Computed values

Q: What does DD-RSH-CAM give for triclinic C16H4F6P2S2 in P-1?
A: The calculated Eg (direct) is 3.257 eV.

Task: estimate the r2SCAN result for ZrNb2Mn in P4/mmm (+4.5% uniaxial strain along [110]).
Answer: calculated band gap 0.0 eV

Q: What does MACE-MPA-0 (machine-learned potential) give for trigonal Sr3Li2Zn2Sb4 in P-3m1?
A: The c44 is 21.64 GPa, the Hill-averaged Poisson ratio is 0.252, the longitudinal sound speed in the polycrystalline material is 3.822 km s⁻¹, the polycrystalline transverse sound velocity is 2.202 km s⁻¹ and the θD from the mean sound velocity is 239.8 K.

Q: What does PET-OMAD-S (machine-learned potential) give for monoclinic ZnGa2SeTe3 in C2?
A: The G_VRH is 21.83 GPa, the modulus of elasticity (Hill average) is 53.95 GPa, the highest zone-center phonon frequency of the computed cell is 232.0 cm⁻¹, the energy difference ΔE with respect to the P1 arrangement having 50% dissimilar-atom pairs is -0.793 meV per atom, the Hill-averaged Poisson ratio is 0.236 and the longitudinal sound speed in the polycrystalline material is 3.347 km s⁻¹.

Q: What does r2SCAN-L give for W2TiVO8 in Cmmm (remark: not the ground state)?
A: The magnetic moment per atom is 0.2 μB per atom.

Experiment gives unstrained LuVO4 (I41/amd) a band gap of 3.79 eV (normal-incidence reflectance maximum).
Task: estimate the HSE06 result for scheelite-type LuVO4 in I41/a (+0.8% uniaxial strain along [100]).
Answer: calculated Eg (direct) 4.104 eV

Q: What does r2SCAN give for cubic Cs2LiNF6 in Fm-3m (P = 3 GPa)?
A: The average volume per atom is 14 Å3/atom.

Q: What does rVV10 give for monoclinic C10H8BrN3O2 in P2_1/m (+2% equibiaxial strain in (001))?
A: The total energy per atom referenced to zero strain is 0.825 meV per atom and the ⟨σ∥⟩ (tension positive) is 0.573 GPa.

Q: What does PBEsol give for orthorhombic CrC in Cmcm (keeping the CrB lattice)?
A: The calculated band gap is 0.0 eV.

Q: What does PBEsol give for Ta7Co6 in R-3m (+0.5% biaxial strain in the (0001) plane)?
A: The average volume per atom is 14 Å3/atom.

Q: What does PBEsol give for trigonal Co2Ga2Ge in P-3m1 (+2% equibiaxial strain in (0001))?
A: The average volume per atom is 14 Å3/atom.

Task: estimate the PBEsol result for Hf2CS MAX phase.
Answer: average volume per atom 14 Å3/atom

Experiment gives unstrained SiC (α, P63mc) a band gap of 2.9 eV (indirect, approximate).
Task: estimate the r2SCAN+D3(BJ) result for 87R-SiC in R3m (+2.4% biaxial strain parallel to (11-20), zero out-of-plane strain).
Answer: calculated band gap 2.2 eV

Task: estimate the HSE06 result for monoclinic Na6H4ClF in C2/m.
Answer: Na-site bond length averaged over the 6 nearest neighbours 2.490 Å

Task: estimate the HSE06 result for tetragonal LaIr2Ga2 in P4/nmm.
Answer: formation energy -0.9 eV atom⁻¹

Task: estimate the PBEsol result for LaIr3B in Pm-3m.
Answer: formation energy -0.5 eV atom⁻¹